Computed values

Formula	Space group	observed	Method	Result
hcp Hf	P63/mmc	C44 = 55.7 GPa (hcp, 298 K), Poisson's ratio = 0.26 (hcp, 298 K), longitudinal speed of sound = 3671 m/s, transverse speed of sound = 2000 m/s (hcp), Debye temperature = 252 K (low-temperature value)	MACE-MPA-0 (machine-learned potential)	elastic tensor component C44 56.66 GPa; ν_H 0.314; v_L (polycrystal) 3.753 km s⁻¹; transverse sound velocity v_t of the polycrystalline aggregate 1.954 km s⁻¹; θ_D from elastic constants 230.9 K
double perovskite MoMgBa2O6	-	band gap = 2.7 eV (powder, diffuse reflectance)	PBEsol	computed minimum direct band gap 2.182 eV